Calculated properties

Mg₁₄CoMnO₁₆ (space group #47) was studied in r2SCAN+U, where its volume equals 9.4 Å³/atom. inverse Heusler Fe₂CuAl was studied in DFT-r2SCAN, where its volume equals 12.2 Å³/atom. Within r2SCAN+U, Rb₃MoF₇ (space group #8) is found to have a volume of 18.3 Å³/atom. TbFe4P12 (space group Im-3) was studied in DFT-r2SCAN, where its volume equals 13.7 Å³/atom. Within r2SCAN+U, Cr₃(P₂O₇)₂ (space group #14) is found to have a volume of 11.9 Å³/atom. LiMo₂SbO₈ (space group #15) was studied in DFT-r2SCAN, where its volume equals 12.2 Å³/atom. Ba₄Ru₃PoO₁₂ (space group #12) was studied in DFT-r2SCAN, where its volume equals 14.7 Å³/atom. Sr4InAl (space group P-1) was studied in DFT-r2SCAN, where its volume equals 41.6 Å³/atom. Within DFT-r2SCAN, WGeAs (space group #12) is found to have a volume of 16.9 Å³/atom. Li2YNpTe4 (space group P2/m) was studied in r2SCAN+rVV10, where its volume equals 29.2 Å³/atom. Within r2SCAN+U, EuCo₂(AsO₄)₂ (space group #148) is found to have a volume of 12.2 Å³/atom. Within r2SCAN+rVV10, RhSnS4 (space group P2/m) is found to have a volume of 20.1 Å³/atom. Within DFT-r2SCAN, Ta₁₁Nb₅ (space group #6) is found to have a volume of 18.0 Å³/atom. Within DFT-r2SCAN, Sc₂Fe₂Ga (space group #71) is found to have a volume of 16.7 Å³/atom. Within DFT-r2SCAN, BaY2Pt9 (space group R-3m) is found to have a volume of 18.9 Å³/atom. Within r2SCAN+rVV10, CuC₅NH₃I₄ (space group #2) is found to have a volume of 19.5 Å³/atom. In experiments on it, the volume is 20.22 Å³/atom (223 K, diffraction). Within DFT-r2SCAN, Fe₂Pd₃Ag (space group #123) is found to have a volume of 14.5 Å³/atom. RbK₂TlBr₆ (space group #146) was studied in r2SCAN+rVV10, where its volume equals 37.9 Å³/atom. Within DFT-r2SCAN, CdAl₂SeS₃ (space group #1) is found to have a volume of 23.6 Å³/atom. Within DFT-r2SCAN, Mg₉GaSn₂ (space group #123) is found to have a volume of 21.5 Å³/atom. Within DFT-r2SCAN, Cs2AlF6 (space group Fm-3m) is found to have a volume of 20.0 Å³/atom. Within DFT-r2SCAN, PbHgF₄ (space group #140) is found to have a volume of 15.9 Å³/atom. Within DFT-r2SCAN, La₈Sn₅S (space group #82) is found to have a volume of 32.7 Å³/atom. Na3MnTi2Se6 (space group P-1) was studied in DFT-r2SCAN, where its volume equals 21.6 Å³/atom.